Calculated properties

[DFT (PBEsol)] EuAgAs in P63/mmc (remark: doubtful): density of states within about 0.4 eV of the Fermi energy = 0.164 states/eV per atom, spin polarization ratio near the Fermi energy = 82.10 %
[DFT-LDA] CrGeTe2 in Pnnm: density of states within about 0.2 eV of the Fermi energy = 0.264 states/eV per atom, spin polarization ratio near the Fermi energy = 97.93 %, largest single-site spin moment (m_max) = 3.785 μB
[DFT (PBEsol)] L21 Ni2MnIn, (1 1 0) face, 4.2 Å film: magnetic moment per atom = 1.1 μB/atom
[r2SCAN meta-GGA] Si, (1 1 1) face, 12.6 Å film, hydrogen-capped: EA = 3.7 eV
[DFT (PBEsol)] CuZnS4 in P21/c (remark: doubtful: it includes the strain energy of another functional's geometry): formation energy from the elements = -0.4 eV/atom
[vdW-DF-cx] CrTiHfN3 in Imm2, (0 1 0) face, 8.6 Å film: work function Φ = 3.2 eV
[DFT-LDA] hcp Ag in P63/mmc (remark: doubtful: the k-mesh, or the interpolation on it, may be too coarse): density of states within about 0.4 eV of the Fermi energy = 0.288 states/eV per atom
[WC] ZnCdO2 in P-4m2: Debye temperature from elastic constants = 249.7 K
[r2SCAN meta-GGA] Ti3MoN2 in Imm2, (0 1 0) face, 8.3 Å film: surface formation energy = 2.0 J/m^2
[r2SCAN meta-GGA] VRh2Sn in I4/mmm, (1 0 0) face, 4.0 Å film: magnetic moment per atom = 0.1 μB/atom
[MACE-MPA-0 (machine-learned potential)] NiCuSe2S2 in P2/m: formation energy from the elements = -0.2 eV/atom
[DFT (PBEsol)] In4AlAs2Sb3 in R3m (remark: doubtful: it includes the strain energy of another functional's geometry): formation energy from the elements = -0.1 eV/atom
[DFT (PBE)] CoNiSi2 in Pmm2: V/N = 11 Å³/atom
[MACE-MPA-0 (machine-learned potential)] Y3Sc4InN8 in Pm, neutral scandium vacancy defect (site 3 of 4), 32-atom cell, from the pure elements: formation energy E_f = 7.4 eV
[MACE-MPA-0 (machine-learned potential)] BaSr2Ca3Hg4 in Pm: V/N = 35 Å³/atom
[HSE06@PBE] GaAl2N3 in Imm2, (0 1 0) face, 4.7 Å film: computed direct gap Eg,dir = 3.318 eV; vs observed: GaAl2N3 (alloy, P63mc): band gap = 4.87 eV (film, optical transmittance and reflectance)
[PBE+D3(BJ)] ZrPtSe3Te in P3m1: density of states within about 0.4 eV of the Fermi energy = 0.263 states/eV per atom
[r2SCAN meta-GGA] NbTaTi2Si4 in Pmmm, neutral Nb-on-Si antisite (site 2 of 2), 32-atom cell: average outward relaxation of the first-neighbor shell around the defect = -0.001 Å, max. displacement of host atoms = 0.192 Å
[HSE06@PBE] elpasolite (K2NaAlF6), (1 1 0) face, 8.6 Å film: VBM depth below vacuum = 9.3 eV
[DFT-LDA] SnGeSi4N8 in Pm, neutral silicon vacancy defect (site 4 of 4), 28-atom cell, from the pure elements (remark: doubtful: it includes the strain energy of another functional's geometry): formation energy E_f = 11.6 eV
[DFT (PBEsol)] GeSi2N4 in Pm, neutral N vacancy (site 7 of 8), 28-atom cell, from the pure elements: formation energy E_f = 2.6 eV
[DFT (PBE)] HfTiC2 in R-3m, niobium incorporated on the titanium sublattice, 1 in 7: density of states within about 0.4 eV of the Fermi energy = 0.173 states/eV per atom
[DFT-LDA] Ga2AsSb in R3m, neutral hydrogen at an interstitial site, 32-atom cell: density of states within about 0.4 eV of the Fermi energy = 0.102 states/eV per atom
[DFT (PBEsol)] TaNbN in P4/nmm: unit-cell edge length a = 3.120 Å, c lattice constant = 7.907 Å, mass density = 12.42 g cm⁻³, mean nearest-neighbour distance = 2.199 Å, shortest interatomic distance = 2.196 Å
[DFT (PBE)] ZrTa2C3 in Immm, (0 0 1) face, 4.8 Å film: surface formation energy = 3.8 J/m^2
[r2SCAN meta-GGA] Al3AsP2 in P3m1: unit-cell edge length a = 3.916 Å, c lattice constant = 9.595 Å
[HSE06 hybrid DFT] HgZnSe2 in P63mc, (10-10) face, 10.8 Å film: VBM depth below vacuum = 5.8 eV
[DFT-LDA] orthorhombic PtSi in Pnma, (0 0 1) face, 9.0 Å film: density of states within about 0.2 eV of the Fermi energy = 0.412 states/eV per atom
[MACE-MPA-0 (machine-learned potential)] MgZnTe2 in P3m1, neutral zinc vacancy defect (site 2 of 2), 32-atom cell, from the pure elements: formation energy E_f = 1.9 eV
[r2SCAN+rVV10] orthorhombic NiGe in Pnma, (0 1 0) face, 6.9 Å film (remark: doubtful: it includes the strain energy of another functional's geometry): surface formation energy = 1.9 J/m^2
[DFT-LDA] anti-CdCl2-type Cs2O, (11-20) face, 6.2 Å film (remark: doubtful: it includes the strain energy of another functional's geometry): surface formation energy = 0.3 J/m^2
[EAM (force field)] CoAu in P4/mmm: mixing energy relative to Au and Co in the Fm-3m structure = -42.88 meV per atom